Simulation summary

Ni2CuSn [R3m], ε_biax = +2% in the (0001) plane, all other strains zero by SevenNet-0 (machine-learned potential) => energy relative to the unstrained cell 9.149 meV/atom, mean in-plane stress, positive in tension 5.392 GPa
In2GaAlP4 [P-4m2], (001)-plane biaxial strain: -1% by GLLB-SC => theoretical smallest direct gap 2.365 eV
InVP2Cl2 [Pm], (100)-plane biaxial strain: +1% by revPBE => net magnetic moment 0.33 μB/atom
BaMnPb2 [I4/mmm] by PET-OMat-S (machine-learned potential) => shear modulus (Hill average) 8.64 GPa, Young's modulus (Hill average) 23.24 GPa, Poisson's ratio (Hill average) 0.345, longitudinal speed of sound in a polycrystal 2.212 km/s, transverse speed of sound in a polycrystal 1.077 km/s, elastic Debye temperature 111.4 K
Ti2CN [R-3m], at 7.5 GPa by DFT (PBEsol) => volume 9.3 Å³/atom
Mg2GaIn3O8 [R-3m] by HSE06@PBE => theoretical smallest direct gap 3.538 eV
HfSiC2 [R3m] by DFT (PBE) (remark: doubtful) => hole mass (harmonic mean over directions) 1.145 m_e
α-Ga4GeO8, (010)-plane biaxial strain: +2% by DFT (PBEsol) => mean electron effective mass 0.25 m_e
β-MgCl2 [P-3m1], (0001)-plane biaxial strain: +0.5% by r2SCAN+D3(BJ) (remark: doubtful) => lattice constant c 5.811 Å; vs experimental value: unstrained MgCl2 (P-3m1): a = 3.641, c = 5.927 Å (diffraction)
InVSe4 [P2/m], shear strain of +3% between the [001] and [010] directions by PBE+D3(BJ) => density of states within about 0.2 eV of the Fermi level 0.549 states/eV per atom, spin polarisation near the Fermi level 28.18 %, largest spin moment on one atom 0.593 μB, energy relative to the unstrained cell 1.705 meV/atom, shear stress 0.814 GPa
AgCuAl2 [Cm] by DFT (r2SCAN) => density of states within about 0.2 eV of the Fermi level 0.304 states/eV per atom, mean Fermi velocity 10.36 10⁵ m/s
CrOCl, sheet, +2.4% biaxial strain in its plane by RPBE+U => electron affinity 5.40 eV